Crystal	Space group	System	Method	Remark	Result	experiment
Bi2O3	P-421c	+1% biaxial strain in the (001) plane	PET-OMAD-S (machine-learned potential)	-	average volume per atom 17.0 Å³/atom	unstrained Bi2O3 (P-421c): volume = 16.88 Å³/atom (diffraction)
rhombohedral Nb2Os3Sn2	R3m	-1% uniaxial strain along [0001]	rSCAN	-	calculated band gap 0.23 eV	-
KPH	P1	+3% uniaxial strain along [100], other dimensions held	DFT (PBEsol)	-	energy difference ΔE with respect to the unstrained lattice 0.587 meV/atom; stress along the uniaxial loading direction (positive for tension) 0.584 GPa	-
monoclinic Co3Pt2Si5	C2/m	-	MACE-MPA-0 (machine-learned potential)	without LO-TO splitting	highest optical phonon frequency at Γ 382 cm^-1	-
orthorhombic SrCaPd2O6	Amm2	-1.6% uniaxial strain along [010]	MACE-MPA-0 (machine-learned potential)	-	energy difference ΔE with respect to the unstrained lattice 2.067 meV/atom; stress along the uniaxial loading direction (positive for tension) -3.399 GPa	-
Ca4BiTe2Br	Cccm	-	DFT (PBEsol)	-	energy difference ΔE with respect to the I4/mmm ordered configuration 17.15 meV/atom	-
Ni3Te2	Cmcm	-	DFT (PBEsol)	-	average volume per atom 15.9 Å³/atom	Ni3Te2 (P21/m): volume = 17.41 Å³/atom (diffraction)
rhombohedral MgPb3Se2Te2	R3m	-	GFN1-xTB (tight binding)	-	softest optical mode frequency at q = 0 (negative if unstable) 48.08 cm^-1	-